Bi1 C2 Ga1 Sc4 (P-6m2, hexagonal) was studied in PET-OMat-S (machine-learned potential), where its incompressibility equals 87 GPa.

Within EAM (force field), MgTi3Fe4 (R-3m) is found to have an incompressibility of 139 GPa.

Within MACE-MPA-0 (machine-learned potential), S1 Te1 Zn2 (I-42d, tetragonal) is found to have an incompressibility of 53 GPa.

Ba1 Nb1 O6 Sr1 Ta1 (F-43m, cubic) was studied in DFT (PBEsol), where its incompressibility equals 192 GPa.

Within EAM (force field), CoAgNi6 (P2/m) is found to have an incompressibility of 143 GPa.

Within DFT (PBEsol), Ni3 Ru1 V2 (P4/mmm, tetragonal) is found to have an incompressibility of 246 GPa.

Within PET-OMat-S (machine-learned potential), As1 Bi2 Hf6 (P-62m, hexagonal) (constrained to the Hf6Sb2As lattice) is found to have an incompressibility of 129 GPa.

Within MACE-MPA-0 (machine-learned potential), Ga2Al3O8 (C2/m) is found to have an incompressibility of 157 GPa.

Within PET-OMat-S (machine-learned potential), O1 Pt1 Te1 (P4/mmm, tetragonal) is found to have an incompressibility of 124 GPa.

Ge2 Pb1 Si1 (Pmm2, orthorhombic) was studied in r2SCAN meta-GGA, where its incompressibility equals 57 GPa.

Mo1 Ta1 W6 (Cmmm, orthorhombic) was studied in r2SCAN meta-GGA, where its incompressibility equals 301 GPa.

MgTa2B6 (P6/mmm) was studied in PET-OMat-S (machine-learned potential), where its incompressibility equals 245 GPa.

Within MACE-MPA-0 (machine-learned potential), F6 Pd1 Ru1 (P312, trigonal) is found to have an incompressibility of 42 GPa.

Within DFT (PBEsol), Ni1 Si2 (Fm-3m, cubic) is found to have an incompressibility of 159 GPa.

B2 PuSe was studied in DFT (PBEsol), where its incompressibility equals 87 GPa. When PuSe (Fm-3m) is measured, the bulk modulus is 98 GPa.

Ag3 Pt1 (I4/mmm, tetragonal) (constrained to the PtZn3 lattice) was studied in PET-OMat-S (machine-learned potential), where its incompressibility equals 281 GPa.

Within SOGGA, La3RuSi (Pm-3m) is found to have an incompressibility of 63 GPa.

HgZnSeTe (P-4m2) was studied in Stillinger-Weber (force field), where its incompressibility equals 51 GPa.

Within MACE-MPA-0 (machine-learned potential), Cu3 Pt4 Sn1 (I4/mmm, tetragonal) is found to have an incompressibility of 175 GPa.

V3WCo2Ge3 (Amm2) was studied in SevenNet-l3i5 (machine-learned potential) (remark: doubtful: it relaxed to a cell whose proportions differ from the given one's by over 8%), where its incompressibility equals 195 GPa.

Within PET-OMat-S (machine-learned potential), Al1 La1 O3 (Imma, orthorhombic) (constrained to the LaVO3 lattice) is found to have an incompressibility of 101 GPa. In experiments on unstrained Al1 La1 O3 (R-3c), the bulk modulus is 190 GPa.

Within PET-OMat-S (machine-learned potential), Cu1 Fe2 Zr2 (C2/c, monoclinic) is found to have an incompressibility of 135 GPa.

Heusler TiRu2Al (Fm-3m) was studied in rVV10, where its incompressibility equals 206 GPa.

Ag4 Ge3 Sr1 (P4/mmm, tetragonal) was studied in HSE06 hybrid DFT, where its incompressibility equals 69 GPa.

Within MACE-MPA-0+D3(BJ) (machine-learned potential), Bi2 Cs1 Mg4 Sb1 (P4/mmm, tetragonal) is found to have an incompressibility of 27 GPa.

Within HSE06 hybrid DFT, NbAl6 (C2/m) is found to have an incompressibility of 100 GPa.

Cd2 Pt1 Y1 (Cmcm, orthorhombic) was studied in DFT (PBEsol), where its incompressibility equals 96 GPa.

Within r2SCAN meta-GGA, Ba2 Pb1 Zn2 (C2/c, monoclinic) is found to have an incompressibility of 29 GPa.

Within DFT (PBEsol), Al1 Ba2 O1 Sr1 (P4/mmm, tetragonal) is found to have an incompressibility of 38 GPa.

B3 N1 P2 (P3m1, trigonal) was studied in r2SCAN meta-GGA, where its incompressibility equals 200 GPa.

Li1 Rh1 Se2 (P-3m1, trigonal) was studied in PET-OMAD-S (machine-learned potential), where its incompressibility equals 60 GPa.

Within r2SCAN meta-GGA, C6 Hf1 Zr5 (P6/mmm, hexagonal) is found to have an incompressibility of 193 GPa.